Computed values

When Mg2Sc6N (Fm-3m) is calculated with r²SCAN+rVV10, the average volume per atom is 21.1 Å3/atom.

We ran MACE-MPA-0 (machine-learned potential) on TaNi₄Cu (No. 216) and found that its average volume per atom is 12.2 Å3/atom.

We ran r²SCAN+D3(BJ) on magnesium aluminium oxide spinel (+1.2% [111] uniaxial strain) and found that its average volume per atom is 9.4 Å3/atom. In the lab, unstrained MgAl2O4 (Fd-3m) shows a volume of 9.87 Å³/atom (diffraction).

We ran r2SCAN meta-GGA on Cd₄SnSiO₈ (No. 82) and found that its average volume per atom is 14.7 Å3/atom.

We ran vdW-DF-cx on MoNi₂Zn (No. 123) and found that its average volume per atom is 12.1 Å3/atom.

When Sc₂InN₃ (No. 164) is calculated with mBEEF, the average volume per atom is 11.9 Å3/atom.

When Ca₂FeH₆ (dicalcium iron hexahydride) (No. 225) is calculated with DFT-LDA, the average volume per atom is 8.9 Å3/atom.

We ran DFT-LDA on Ru₂AlGe (No. 123) and found that its average volume per atom is 12.9 Å3/atom.